Zn$_6$STe$_5$ (Cm, #8) | DFT (PBE) | calculated lowest direct band-gap energy E$_{dir}$ 0.746 eV
TaGe (F$\bar{4}$3m, #216) | RPBE | density of states within about 0.2 eV of the Fermi energy 0.848 states/eV per atom | average Fermi velocity 3.707 10⁵ m/s | single-crystal elastic constant C11 92.06 GPa | single-crystal elastic constant C12 79.31 GPa | single-crystal elastic constant C44 -11.09 GPa
Pb4SnSe5 (I4/mmm), +0.8% uniaxial strain along [001] | DFT (PBE) | strain averaged over the two transverse directions -0.074 %
β-Mg3As2 (P-3m1), -2% biaxial strain in the (10-10) plane | GW (G0W0 from PBE) | calculated lowest direct band-gap energy E$_{dir}$ 1.642 eV [observed: unstrained Mg3As2 (cubic, Ia-3): band gap = 2.6 eV]
Ca$_2$ZrTiO$_6$ (P4mm, #99) | rigid-ion Morse (force field) (remark: doubtful: it relaxed to a cell whose proportions differ from the given one's by over 8%; without LO-TO splitting) | top zone-centre optical mode 1016 cm⁻¹
YInGa4N6 (Cm), +3.6% biaxial strain in the (010) plane | DFT (PBE) | a-axis length 6.073 Å | b-axis lattice constant 9.920 Å | lattice constant c 5.547 Å | calculated density 5.632 g/cc | avg. NN distance r$_{NN}$ 2.034 Å | d$_{min}$(Y–first shell) 2.273 Å
Ba$_2$ZrTiO$_6$ (Pmm2, #25) | vdW-DF-cx | calculated lowest direct band-gap energy E$_{dir}$ 2.722 eV
Al$_8$P$_7$As (Cm, #8), +2% (010) biaxial strain | GLLB-SC | calculated lowest direct band-gap energy E$_{dir}$ 0.904 eV
YSc$_2$N$_3$ (I4/mmm, #139) | PET-OMat-S (machine-learned potential) | lowest ω$_{opt}$(Γ) (< 0 if imaginary) 111.4 cm⁻¹
Ru$_3$Co$_5$ (Pmm2, #25), +3% (010) biaxial strain | DFT-LDA | a-axis length 3.624 Å | b-axis lattice constant 4.951 Å | lattice constant c 5.132 Å | calculated density 10.78 g/cc | avg. NN distance r$_{NN}$ 2.454 Å | d$_{min}$(Co–first shell) 2.445 Å
rock-salt chromium nitride | LAK (remark: not the ground state) | mean atomic volume 10 Å³ per atom [observed: volume = 8.92 Å³/atom (diffraction)]
BiFe$_2$SbO$_6$ (Cm, #8), -1% (100) biaxial strain | DFT (PBE) | a-axis length 5.427 Å | b-axis lattice constant 5.326 Å | lattice constant c 9.837 Å | calculated density 6.309 g/cc | avg. NN distance r$_{NN}$ 1.961 Å | d$_{min}$(Sb–first shell) 2.053 Å
TiSiC$_2$ (P6$_3$mc, #186) | DFT (PBEsol) (remark: doubtful) | m$_h$* (harmonic average over directions) 1.558 mₑ
Pb$_2$GeSiO$_8$ (C2/m, #12) | vdW-DF-C09 | mean atomic volume 12 Å³ per atom
TiNb$_3$Ru$_4$ (Cmmm, #65) | DFT (PBEsol) (remark: doubtful: it includes the strain energy of another functional's geometry) | formation enthalpy -0.3 eV/atom
HZO (Cmmm, #65) | SevenNet-l3i5 (machine-learned potential) | formation enthalpy -3.4 eV/atom
MgAl$_2$S$_2$Se$_2$ (I4$_1$md, #109), +2.4% (001) biaxial strain | DFT (PBEsol) | mean atomic volume 21 Å³ per atom
strontium titanate (Imma, #74), -0.8% (001) biaxial strain | DFT (PBE) | mean atomic volume 12 Å³ per atom [observed: unstrained SrTiO3 (Pm-3m): volume = 11.91 Å³/atom (diffraction)]
KLaTi$_2$O$_6$ (P4/mmm, #123) | r2SCAN meta-GGA | calculated lowest direct band-gap energy E$_{dir}$ 2.507 eV
Nb$_8$C$_3$N$_5$ (Pmmm, #47), +0.5% (001) biaxial strain | DFT (PBE) | density of states within about 0.4 eV of the Fermi energy 0.426 states/eV per atom | avg. in-plane stress (+ = tension) 2.112 GPa
TiTaGeSi$_3$ (C2, #5), -2.4% (100) biaxial strain | PET-OMAD-S (machine-learned potential) | mean atomic volume 14 Å³ per atom
W2S3Te (Imm2), +2.4% biaxial strain in the (010) plane | PBE+D3(BJ) | distance from W to its farthest first-shell neighbor 2.725 Å | out-of-plane strain normal to (010) -0.875 %
CdZnAs4 (F222) | DFT (PBE) | Debye temperature from elastic wave velocities 231.9 K
HgZn$_5$Se$_3$Te$_3$ (P3m1, #156) | Stillinger-Weber (force field) (remark: without LO-TO splitting) | top zone-centre optical mode 318 cm⁻¹